{"formula": "Cd2Mg2SeTe3", "sg": "Fmm2", "xc": "optPBE-vdW", "volume [Å3/atom]": 33.6}
{"formula": "BaInGa2Ge", "sg": "Imm2", "xc": "AM05", "volume [Å3/atom]": 24.0}
{"formula": "Al3Os4Si", "sg": "P4/mmm", "xc": "HSE06", "volume [Å3/atom]": 13.1}
{"formula": "AsBiGa2", "sg": "I-42d", "xc": "PET-MAD-S 1.6 (machine-learned potential)", "volume [Å3/atom]": 27.1}
{"formula": "Cu2In2TiZn2Zr", "sg": "P-4m2", "xc": "PBEsol", "volume [Å3/atom]": 16.1}
{"formula": "AuNi3Sn2", "sg": "P6/mmm", "xc": "N12", "volume [Å3/atom]": 16.4}
{"formula": "Ba2Bi2Ca3O2", "sg": "P-4m2", "xc": "MACE-MPA-0 (machine-learned potential)", "volume [Å3/atom]": 29.9}
{"formula": "La3LuO6", "sg": "P3m1", "case": "under an applied pressure of 20 GPa", "xc": "HSE06", "volume [Å3/atom]": 13.6}
{"formula": "InLi3", "sg": "Fm-3m", "case": "under an applied pressure of 3 GPa", "xc": "HSE06", "volume [Å3/atom]": 16.6}
{"formula": "GaPt8", "sg": "I4/mmm", "xc": "GFN1-xTB (tight binding)", "volume [Å3/atom]": 16.7}
{"formula": "BrIn2S4Sc", "sg": "C2/m", "xc": "r2SCAN", "volume [Å3/atom]": 22.9}
{"formula": "BiIn3Te4Zn", "sg": "P1", "xc": "PET-OMat-S+D3(BJ) (machine-learned potential)", "volume [Å3/atom]": 34.1}
{"formula": "ordered Ti3Te0.5Se1.5", "sg": "Amm2", "xc": "rVV10", "volume [Å3/atom]": 20.2}
{"formula": "IrMgTiTl", "sg": "F-43m", "xc": "PET-OMAD-S (machine-learned potential)", "volume [Å3/atom]": 16.8}
{"formula": "AgSbSn2", "sg": "P4/mmm", "xc": "SCAN+rVV10", "volume [Å3/atom]": 24.0}
{"formula": "Al6GaN3As4", "sg": "R3m", "xc": "r²SCAN+SOC", "volume [Å3/atom]": 17.0}
{"formula": "CsO2PS", "sg": "Immm", "xc": "LDA", "volume [Å3/atom]": 22.4, "experiment": "CsO2PS (P21/c): volume = 23.69 Å³/atom (diffraction)"}
{"formula": "In2AgZn", "sg": "Pm", "xc": "PET-OMAD-S (machine-learned potential)", "volume [Å3/atom]": 20.2}
{"formula": "SeO2", "sg": "P42/mbc", "case": "-1% biaxial strain in the (001) plane", "xc": "rVV10", "volume [Å3/atom]": 14.9, "experiment": "unstrained SeO2 (P42/mbc): volume = 14.75 Å³/atom (286 K, diffraction)"}
{"formula": "MgO4S", "sg": "I-4", "case": "uniaxial strain ∥ [001]: +0.5%", "xc": "HSE06", "volume [Å3/atom]": 17.6, "experiment": "unstrained MgO4S (Pnma): volume = 11.39 Å³/atom (300 K, diffraction)"}
{"formula": "Pt6CdAg3", "sg": "Pm", "case": "+0.75% biaxial strain in the (010) plane", "xc": "HSE12s", "volume [Å3/atom]": 16.1}
{"formula": "AsGeRu2Sr", "sg": "I4mm", "xc": "HISS", "volume [Å3/atom]": 18.8}
{"formula": "MgPt2Si2Y", "sg": "P-3m1", "xc": "PET-OMat-S (machine-learned potential)", "volume [Å3/atom]": 17.7}
{"formula": "Ca2IrNiO6", "sg": "I4/m", "xc": "PBEsol", "volume [Å3/atom]": 10.8}